Computed values

Cs3Ag3As2 [R-3m, no. 166] by MVS => theoretical smallest direct gap 1.957 eV
SnSeTe [C2/m, no. 12] by PBEsol => density of states within about 0.2 eV of the Fermi level 0.437 states/eV per atom
AlIn3P3As [Pm, no. 6] by SG4 => theoretical band gap 0.85 eV
Ca4Pd4ZnCd [C2/m, no. 12] by PET-OMat-S (machine-learned potential) => lowest optical phonon at the zone centre (negative if imaginary) 58.59 cm⁻¹
CaHAs [Pnma] by r2SCAN => hole mass (harmonic mean over directions) 0.299 m_e
IrPd3 [I4/mmm, no. 139] by r2SCAN => resistivity from phonons at 300 K (in the basal plane) 11.63 μΩ cm, resistivity from phonons at 300 K (along c) 24.45 μΩ cm, electron-phonon coupling constant λ 0.307, electrons' mean free path at 300 K 6.185 nm
brookite TiO2 [Pbca, no. 61], +0.8% strain applied along the [001] axis by r2SCAN (remark: without LO-TO splitting) => top optical phonon 855 cm-1; vs measured: unstrained TiO2 (rutile, P42/mnm): highest zone-centre phonon = 826 cm⁻¹ (Raman-active B2g mode)
Cu2HfP2 [P-3m1, no. 164] by PET-OMAD-S (machine-learned potential) => energy of formation -0.67 eV/atom
La4SiGeS2 [I-4m2, no. 119] by r2SCAN => density 5.286 g/cm³, mean distance to the nearest neighbour 3.040 Å, lattice constant a 6.080 Å, lattice constant c 12.25 Å, mean distance from the La site to its 6 nearest neighbours 3.047 Å
Ba3Y2S6 [I4/mmm] by HSE06 => theoretical band gap 2.57 eV
CaSc2O4 [Fd-3m] by SevenNet-l3i5+D3(BJ) (machine-learned potential) => longitudinal speed of sound in a polycrystal 7.370 km/s, transverse speed of sound in a polycrystal 3.557 km/s, elastic Debye temperature 502.3 K
fluorite-type CoSi2, (001)-plane biaxial strain: +2% by PET-OMAD-S (machine-learned potential) => volume 12.7 Å³/atom; vs measured: unstrained CoSi2 (Fm-3m): volume = 12.87 Å³/atom (diffraction)
Zr2TiRh [P4/mmm] by AM05 => energy of formation -0.38 eV/atom
Y2ZnIn [P4/mmm, no. 123] by LAK => density of states within about 0.2 eV of the Fermi level 0.610 states/eV per atom, mean Fermi velocity 4.012 10⁵ m/s
Li2Nb2Se3S [P3m1, no. 156], +3% strain applied along the [11-20] axis by PET-OMAD-S+D3(BJ) (machine-learned potential) (remark: without LO-TO splitting) => top optical phonon 408 cm-1
Y2HfZrN2O4 [C2] by MACE-MPA-0+D3(BJ) (machine-learned potential) => bulk modulus 188 GPa
SrAg2PbS4 [I-42m, no. 121], -0.75% strain applied along the [100] axis by r2SCAN => lattice constant c 7.813 Å, density 5.598 g/cm³, mean distance to the nearest neighbour 2.604 Å, shortest distance from S to its first shell of neighbours 2.480 Å, longest distance from S to its first shell of neighbours 2.483 Å, mean transverse strain 0.254 %
trigonal BaSi2, (0001)-plane biaxial strain: -0.75% by rMS-RPBEl => volume 25.5 Å³/atom; vs measured: unstrained BaSi2 (P-3m1): volume = 25.20 Å³/atom (diffraction)
W2IrPt [Pmm2, no. 25] by PBEsol => energy of formation -0.31 eV/atom
Cu2ZnSiS2Se2 [Fmm2], -3% biaxial strain in the (001) plane by r2SCAN => energy relative to the unstrained cell 11.54 meV/atom, mean in-plane stress, positive in tension -3.255 GPa
TiNbC2 [Pmm2, no. 25] by MACE-MPA-0 (machine-learned potential) (remark: doubtful: the cell is unstable against strain in DFT) => bulk modulus 285 GPa
ZrNiCuAl [F-43m, no. 216] by PET-OMat-S (machine-learned potential) => lowest optical phonon at the zone centre (negative if imaginary) 120.9 cm⁻¹
Cs2SrHgCl6 [Fm-3m, no. 225] by HSE06 => energy of formation -1.84 eV/atom
hcp Ag [P63/mmc, no. 194], (11-20)-plane biaxial strain: -1% by HSEsol (remark: without LO-TO splitting) => top optical phonon 185 cm-1